formula; space group; case; experiment; method; average volume per atom [Å³ per atom]
ordered Ta₀.₅Nb₀.₅P; Pmm2, no. 25; +1.5% isotropic strain within the (010) plane; -; optPBE-vdW; 16.5
CsH2N; Cm; -1% biaxial strain in the (100) plane; -; HSE06; 19.4
Ta₃GeAs₅; C2, no. 5; -; -; PET-OMat-S (machine-learned potential); 16.9
HfZr₂O; Cmmm, no. 65; -; -; HSE06; 17.5
ordered Mg₀.₅Zn₀.₅O; Cmmm, no. 65; -; -; PBEsol; 12.4
MgHf₃N₄; Pm3̄m, no. 221; -; -; GAM; 11.4
La₂GaSbTe₆; Cm, no. 8; -; -; r²SCAN+D3(BJ); 36.8
calcium fluoride; Fm3̄m, no. 225; -; volume 13.59 Å³/atom (diffraction); WC; 13.3
Co₄In₃Ge; Pmmm, no. 47; -; -; PET-OMat-S (machine-learned potential); 14.7
TiPtS3Se; P3m1; -; -; rVV10; 20.2
KAgRbIrH₆; F4̄3m, no. 216; -; -; PET-OMat-S+D3(BJ) (machine-learned potential); 13.4
elpasolite cesium silver bismuth chloride; -; -0.8% isotropic strain within the (001) plane; unstrained Cs2AgBiCl6 (Fm-3m): volume 31.43 Å³/atom (293 K, diffraction); r2SCAN; 31.3
Ti₅WGa₂; I4/mmm, no. 139; -; -; rev-vdW-DF2; 15.9
SrPt₂Au₃; P6/mmm, no. 191; -; -; r²SCAN+SOC; 20.1
ZnYGaSn; Pmmm, no. 47; -; -; PBEsol; 20.2
BaBi₂O₆; P3̄1m, no. 162; -; -; WC; 17.9
HgMg3Se3Te; P3m1; +2.4% biaxial strain in the (11-20) plane; -; HSE06; 29.4
TaVNi₆; Cmmm, no. 65; uniaxially strained by +3% along [100]; -; r2SCAN; 11.6
La₃RuSb; Pm3̄m, no. 221; -; -; PBEsol; 30.7
AgCdAsS₄; I4̄, no. 82; -; -; r2SCAN; 23.1
half-Heusler titanium cobalt antimonide; -; -; -; PET-OMAD-S (machine-learned potential); 16.4
Cu₄Zn₂Sn₂SeS₇; Pm, no. 6; -; -; r2SCAN; 20.2
BiAgSeS; P3m1, no. 156; -; -; HSE06; 26.2
B2 PdCu; Pm3̄m, no. 221; pressure: 8 GPa; PdCu (Pm-3m) at ambient pressure: volume 13.34 Å³/atom (diffraction); r2SCAN; 12.7
AgPbBrCl2; Pm; -; -; PET-MAD-S 1.6 (machine-learned potential); 33.5
In2Al2N3P; Pmm2; -; -; r2SCAN; 14.9
zinc-blende beryllium sulfide; F4̄3m, no. 216; +2% isotropic strain within the (111) plane; -; PBEsol; 14.6
Pb₄SnSe₂Te₃; R3m, no. 160; -; -; PBEsol; 30.9
NbPtCu; P6̄m2, no. 187; -; -; SCAN+rVV10; 14.4
CdZn2In2O6; R3m; -1.5% biaxial strain in the (11-20) plane; -; PBEsol; 13.2
Li₂CdGeSe₂Te₂; C2, no. 5; -; -; PBEsol; 26.8
MgRhCuZn; Pmmm, no. 47; -; -; HSE06; 13.9